Computed values

Compound & Space group & System & Method & ΔG_pbx (pH 7, 0 V) [eV atom⁻¹] & Fraction of atoms, not counting oxygen and hydrogen, that pass into solution or the gas phase at pH 7 and a potential of 0 V [%] & V(O-containing solid products)/V(parent) at pH 7, E = 0 V \\
\hline
Y3Zr2Sn2Sb & Cmcm & pH: 7 & a Pourbaix diagram (r2SCAN, with tabulated energies of ions and oxides) & 3.05 & 38 & 0.7 \\
tetragonal Mo₅Si₃ & - & pH: 7 & a Pourbaix diagram (r2SCAN, with tabulated energies of ions and oxides) & 1.51 & 38 & 1.4 \\
hexagonal Ru₁₄B₉ & P-6 & pH: 7 & a Pourbaix diagram (r2SCAN, with tabulated energies of ions and oxides) & 0.95 & 39 & 0.0 \\